PBE0 run on Cs2SrMgBi2 (P-4m2, #115) (remark: without LO-TO splitting) finished: highest phonon wavenumber at q = 0 (without LO–TO splitting) = 179 cm⁻¹
r2SCAN meta-GGA run on YFe2Ga2C (P4/mmm), +1.5% biaxial strain in the (001) plane (remark: without LO-TO splitting) finished: highest phonon wavenumber at q = 0 (without LO–TO splitting) = 473 cm⁻¹
GGA-PBEsol run on Mg2ZnN2 (I4/mmm, #139) (remark: without LO-TO splitting) finished: highest phonon wavenumber at q = 0 (without LO–TO splitting) = 721 cm⁻¹
GFN1-xTB (tight binding) run on WMo2S5Te (P3m1, #156) (remark: doubtful: it relaxed to a cell whose proportions differ from the given one's by over 8%; without LO-TO splitting) finished: highest phonon wavenumber at q = 0 (without LO–TO splitting) = 446 cm⁻¹
HSE06 hybrid DFT run on AgCuIn (I4mm) (remark: without LO-TO splitting) finished: highest phonon wavenumber at q = 0 (without LO–TO splitting) = 151 cm⁻¹
DFT-LDA run on Ge2Sn5Si (Cmm2, #35) (remark: without LO-TO splitting) finished: highest phonon wavenumber at q = 0 (without LO–TO splitting) = 348 cm⁻¹
GGA-PBEsol run on RbTl2NbSe4 (I-42m, #121), at 2 gigapascals (remark: without LO-TO splitting) finished: highest phonon wavenumber at q = 0 (without LO–TO splitting) = 316 cm⁻¹
PET-OMat-S (machine-learned potential) run on VWRhPt (Pmmm), +4.5% shear strain between [100] and [001] (remark: without LO-TO splitting) finished: highest phonon wavenumber at q = 0 (without LO–TO splitting) = 242 cm⁻¹
r2SCAN meta-GGA run on NiAs-type IrSb, +2.4% [1-100] uniaxial strain (remark: without LO-TO splitting) finished: highest phonon wavenumber at q = 0 (without LO–TO splitting) = 182 cm⁻¹
GGA-PBEsol run on SrLa2Se2F4 (I4/mmm, #139), lattice parameters set to SrLa2S2F4 values (remark: without LO-TO splitting) finished: highest phonon wavenumber at q = 0 (without LO–TO splitting) = 396 cm⁻¹
GAM run on Cu2InGaSe4 (I-4), +2% uniaxial strain along [110] (remark: without LO-TO splitting) finished: highest phonon wavenumber at q = 0 (without LO–TO splitting) = 203 cm⁻¹
GGA-PBEsol run on zinc(II) sulfide (ZnS) (P3m1, #156), [0001]–[1-100] shear strain: +3.6% (remark: without LO-TO splitting) finished: highest phonon wavenumber at q = 0 (without LO–TO splitting) = 338 cm⁻¹ [expt.: unstrained ZnS (F-43m): highest zone-centre phonon = 278 cm⁻¹ (at 16 K, by Raman scattering)]
r2SCAN meta-GGA run on Ga5AlN2P4 (P3m1) (remark: without LO-TO splitting) finished: highest phonon wavenumber at q = 0 (without LO–TO splitting) = 639 cm⁻¹
GGA-PBEsol run on ZrTiZn4 (F-43m), +2.25% biaxial strain in the (001) plane (remark: without LO-TO splitting) finished: highest phonon wavenumber at q = 0 (without LO–TO splitting) = 287 cm⁻¹
Stillinger-Weber (force field) run on CdZn4S3Te2 (R3m, #160), (11-20) in-plane biaxial strain of +1.5% (remark: without LO-TO splitting) finished: highest phonon wavenumber at q = 0 (without LO–TO splitting) = 428 cm⁻¹
GGA-PBEsol run on cotunnite HfO2 (Pnma), +2.4% biaxial strain in the (001) plane (remark: without LO-TO splitting) finished: highest phonon wavenumber at q = 0 (without LO–TO splitting) = 680 cm⁻¹ [expt.: unstrained HfO2 (monoclinic, P21/c): highest zone-centre phonon = 774 cm⁻¹ (highest Raman-active mode, Raman spectroscopy)]
GGA-PBEsol run on Ge7Sn9 (P3m1, #156) (remark: without LO-TO splitting) finished: highest phonon wavenumber at q = 0 (without LO–TO splitting) = 245 cm⁻¹
PET-OMat-S (machine-learned potential) run on MnRhPtGa (F-43m, #216), lattice parameters set to MnRhPtAl values (remark: without LO-TO splitting) finished: highest phonon wavenumber at q = 0 (without LO–TO splitting) = 223 cm⁻¹
r2SCAN meta-GGA run on TaTi2Mo5 (I4/mmm) (remark: without LO-TO splitting) finished: highest phonon wavenumber at q = 0 (without LO–TO splitting) = 294 cm⁻¹
r2SCAN meta-GGA run on Al2BAs2Sb (Imm2, #44) (remark: without LO-TO splitting) finished: highest phonon wavenumber at q = 0 (without LO–TO splitting) = 575 cm⁻¹
SG4 run on Ga4P2AsSb (P3m1, #156) (remark: without LO-TO splitting) finished: highest phonon wavenumber at q = 0 (without LO–TO splitting) = 359 cm⁻¹
rev-vdW-DF2 run on NbTa2Mo (Fm-3m, #225) (remark: without LO-TO splitting) finished: highest phonon wavenumber at q = 0 (without LO–TO splitting) = 217 cm⁻¹
HSEsol run on antiperovskite Gd3AlC, (001) in-plane biaxial strain of -2.4% (remark: without LO-TO splitting) finished: highest phonon wavenumber at q = 0 (without LO–TO splitting) = 295 cm⁻¹
GGA-PBEsol run on CuZnAs (P63mc, #186) (remark: without LO-TO splitting) finished: highest phonon wavenumber at q = 0 (without LO–TO splitting) = 236 cm⁻¹